DFT results

## HfSeH2 (R3m, No. 160), -2.25% (0001) biaxial strain
vdW-DF3-opt1 results
average volume per atom: 11 Å³/atom

## RuLaBa2O6 (R-3, No. 148), +1.5% (0001) biaxial strain
GGA-PBEsol results
remark: not the ground state
average volume per atom: 16 Å³/atom
lab value: unstrained RuLaBa2O6 (P-1): volume = 15.59 Å³/atom (diffraction)

## SnInLaCa (F-43m, No. 216)
BEEF-vdW results
elastic tensor component C44: 30.84 GPa
isotropic Poisson ratio (VRH): 0.315

## Na2TaBiO6 (R3), -0.8% biaxial strain in the (0001) plane
r²SCAN results
static dielectric constant: 35

## orthorhombic cadmium diphosphide
PET-OMat-S+D3(BJ) (machine-learned potential) results
average volume per atom: 23 Å³/atom
lab value: volume = 23.07 Å³/atom (diffraction)

## Ni2SrAs2 (I4/mmm, No. 139), +1.5% (100) biaxial strain
HSE12s results
electronic DOS in a window of about ±0.2 eV centered on the Fermi energy: 0.361 states/eV per atom
strain energy E_s: 3.918 meV atom⁻¹
mean in-plane normal stress in the tension-positive convention: 2.250 GPa

## SrCO3 (strontium carbonate) (R3m, No. 160), -0.75% uniaxial strain parallel to [0001]
GGA-PBEsol results
average volume per atom: 13 Å³/atom
lab value: unstrained SrCO3 (Pnma): volume = 12.84 Å³/atom (diffraction)

## GeSiC (Cm, No. 8)
rev-vdW-DF2 results
electronic DOS in a window of about ±0.2 eV centered on the Fermi energy: 0.124 states/eV per atom

## Ag2MgSiS4 (P-42m, No. 111)
GGA-PBEsol results
remark: doubtful
CBM effective mass: 0.23 m_0

## ordered Cd0.5Zn0.5PbBi2 (I-4, No. 82)
PET-OMAD-S (machine-learned potential) results
average volume per atom: 37 Å³/atom

## LaPO4 (I41/a)
HSE results
elastic tensor component C13: 105.3 GPa
elastic tensor component C33: 195.4 GPa
elastic tensor component C44: 50.55 GPa
isotropic Poisson ratio (VRH): 0.359
longitudinal acoustic velocity (polycrystalline average): 6.260 km/s
polycrystalline shear wave velocity: 2.936 km/s
lab value: LaPO4 (monazite, P21/c): Poisson's ratio = 0.28

## Zn2AgY3 (P4/mmm, No. 123)
MACE-MPA-0 (machine-learned potential) results
E_form: -0.4 eV atom⁻¹